{"formula": "Cs2ZnSnTe4", "sg": "#121", "xc": "DFT-HSE06", "computed electronic band gap [eV]": 1.63}
{"formula": "AgZn3InS5", "sg": "#1", "xc": "DFT-HSE06", "computed electronic band gap [eV]": 2.44}
{"formula": "SrSi7N10", "sg": "#7", "xc": "PBE0", "computed electronic band gap [eV]": 6.08}
{"formula": "AgGaSnSe4", "sg": "#82", "experimental value": "AgGaSnSe4 (tetragonal): band gap = 1.7 eV", "xc": "DFT-HSE06", "computed electronic band gap [eV]": 1.83}
{"formula": "Ti3Sn2O10", "sg": "#113", "xc": "DFT-HSE06", "computed electronic band gap [eV]": 3.54}
{"formula": "pyrochlore yttrium dititanate", "xc": "DD-r2SCANH with spin-orbit coupling", "computed electronic band gap [eV]": 4.96}
{"formula": "CdI2-type tin(IV) selenide", "experimental value": "band gap = 1.0 eV (1T layered hexagonal (trigonal), optical absorption)", "xc": "DFT-HSE06", "computed electronic band gap [eV]": 1.00}
{"formula": "AgAl16Ti7O40", "sg": "#42", "xc": "DFT-r2SCAN", "computed electronic band gap [eV]": 0.68}
{"formula": "InSbSe", "sg": "Pnma", "xc": "DFT-HSE06", "computed electronic band gap [eV]": 1.18}
{"formula": "YSbSe3", "sg": "#62", "xc": "HSE06+D3", "computed electronic band gap [eV]": 1.30}
{"formula": "CuScSe2", "sg": "#12", "xc": "DFT-HSE06", "computed electronic band gap [eV]": 1.53}
{"formula": "KAsBr4", "sg": "#15", "xc": "DFT-HSE06", "computed electronic band gap [eV]": 3.55}
{"formula": "cadmium pyrotantalate (Cd2Ta2O7)", "sg": "#227", "experimental value": "band gap = 3.35 eV", "xc": "G0W0 with spin-orbit coupling", "computed electronic band gap [eV]": 3.79}
{"formula": "RhSbSe", "sg": "P213", "xc": "G0W0 with spin-orbit coupling", "computed electronic band gap [eV]": 1.27}
{"formula": "Sb2Te3", "sg": "R-3m", "experimental value": "band gap = 0.3 eV (tetradymite, 298 K)", "xc": "HSE06+D3", "computed electronic band gap [eV]": 0.20}
{"formula": "Al8SnGe7O28", "sg": "#1", "xc": "DFT-HSE06", "computed electronic band gap [eV]": 5.28}
{"formula": "NaInSi2O6 clinopyroxene", "xc": "DD-r2SCANH with spin-orbit coupling", "computed electronic band gap [eV]": 7.72}
{"formula": "BiScSe3", "sg": "#11", "xc": "DFT-HSE06", "computed electronic band gap [eV]": 1.59}
{"formula": "CaZrN2", "sg": "R-3m", "xc": "DFT-HSE06", "computed electronic band gap [eV]": 1.40}
{"formula": "MgB2C2", "sg": "#140", "xc": "DFT-HSE06", "computed electronic band gap [eV]": 1.52}
{"formula": "Ta3GaC2", "sg": "#194", "xc": "DFT-HSE06", "computed electronic band gap [eV]": 0.00}
{"formula": "MgCdZn2S4", "sg": "#121", "xc": "DD-RSH-CAM with spin-orbit coupling", "computed electronic band gap [eV]": 3.92}
{"formula": "CdGa2Se2S2", "sg": "C2", "experimental value": "CdGa2Se2S2 (phase not stated): band gap = 2.67 eV (300 K, direct, absorption)", "xc": "DFT-r2SCAN", "computed electronic band gap [eV]": 2.25}
{"formula": "CsNa2PS4", "sg": "#121", "xc": "DFT-r2SCAN", "computed electronic band gap [eV]": 3.07}